Compound & Symmetry & Case & expt. & Functional & Remark & Result \\
\hline
GeHf2O8Si & Immm & - & - & DFT-PBEsol & - & calculated band gap 1.5 eV \\
Si7Sn9 & Cm & - & - & DFT (r2SCAN) & - & E_f 0.1 eV/atom \\
C & Fmmm & 2D sheet, 4-layer slab & - & DFT (LDA) & - & cleavage energy 0.1 J/m2 \\
MgO & Fm-3m & - & volume = 9.33 Å³/atom (298 K, diffraction) & DFT (r2SCAN) & - & volume per atom 9 Å3/atom \\
C2Pa(001) surface & I4/mmm & film 15.2 angstroms in thickness & - & r2SCAN+SOC & - & average DOS within approximately ±0.2 eV of the Fermi level 0.916 states/eV per atom \\
Zn2Ge2AsP3 & C2 & - & - & DFT-PBE & - & longitudinal sound velocity vl (polycrystalline) 5.497 km s⁻¹; polycrystalline transverse sound velocity 3.245 km s⁻¹; ΘD (elastic) 386.8 K \\
MoRh & P-6m2 & - & - & PET-OMat-S (machine-learned potential) & - & volume per atom 15 Å3/atom \\
Cu4Pt(10-11) surface & R-3m & film 9.0 angstroms in thickness & - & PET-OMat-S (machine-learned potential) & - & surface energy 1.6 J/m2 \\
Bi3SbTe6 & Pm & 2D sheet, 2-layer slab & - & PBEsol+D3(BJ) & doubtful & electron affinity χ 4.5 eV \\
AlAs3GaIn & P3m1 & - & - & DFT (r2SCAN) & - & calculated band gap 0.6 eV \\
C2SiZr & R3m & neutral Si monovacancy, simulation box of 28 atoms & - & DFT (r2SCAN) & doubtful: the moment doesn't fit the electron count, so bands are partly filled on this k-mesh & cell spin magnetic moment 2.444 μ_B; largest on-site spin moment 0.306 μ_B \\
ScGaF6 & R-3 & - & - & DFT-PBE & - & volume per atom 15 Å3/atom \\
Al4PdZn & R-3m & neutral Pd monovacancy, relative to the pure elements, supercell of 24 atoms & - & DFT-PBEsol & - & ΔEf 3.2 eV \\
LiAlO2 & P41212 & - & volume = 10.52 Å³/atom (diffraction) & rigid-ion Morse (force field) & - & volume per atom 10 Å3/atom \\
TaCl4 & C2/m & - & formation enthalpy = -1.461 eV/atom (monoclinic, 298 K) & MACE-MPA-0+D3(BJ) (machine-learned potential) & - & E_f -1.5 eV/atom \\
BaZrO3 & I4/mcm & neutral Zr vacancy, 30-atom cell & - & DFT (LDA) & - & cell spin magnetic moment 3.987 μ_B; largest on-site spin moment 0.482 μ_B \\
alpha-quartz BeF2 & P3121 & Al substituting for Be, 1 in 9 & - & DFT-PBE & - & cell spin magnetic moment 1 μ_B; largest on-site spin moment 0.091 μ_B \\
thortveitite-type Lu2O7Si2 & - & - & optical gap = 7.15 eV (10 K, exciton peak in synchrotron VUV luminescence excitation) & PBE0@PBE & - & calculated band gap 7.4 eV \\
Co2Fe3 & - & film with its surfaces parallel to the (0001) planes, ~8 Å slab cut parallel to {111} of the cubic parent structure, with Pt occupying the outermost Co sites & - & DFT-PBEsol & - & workfunction 4.9 eV \\
CdZn3S2Te2 & Cmm2 & - & - & DFT-PBE & - & density 5.000 g/cm3; average distance from each atom to its closest neighbor 2.496 Å; a-axis length 8.362 Å; cell length b 8.442 Å; lattice parameter c 5.908 Å; mean nearest-neighbour (NN) distance of sulfur for a coordination number of 4 2.470 Å \\
CdZnTe2 & P3m1 & - & - & DFT (r2SCAN) & - & a-axis length 4.461 Å; lattice parameter c 7.390 Å \\
O4Pt4S3Se & P3m1 & - & - & DFT (LDA) & doubtful: it includes the strain energy of another functional's geometry & E_f -0.5 eV/atom \\
hexagonal FeGe(10-10) surface & P6/mmm & film 14.3 angstroms in thickness & - & DFT-PBE & - & surface energy 1.4 J/m2 \\
PbS2Sn(110) surface & P4/mmm & film 5.8 angstroms in thickness & - & DFT-PBE & doubtful: it includes the strain energy of another functional's geometry & surface energy 0.1 J/m2 \\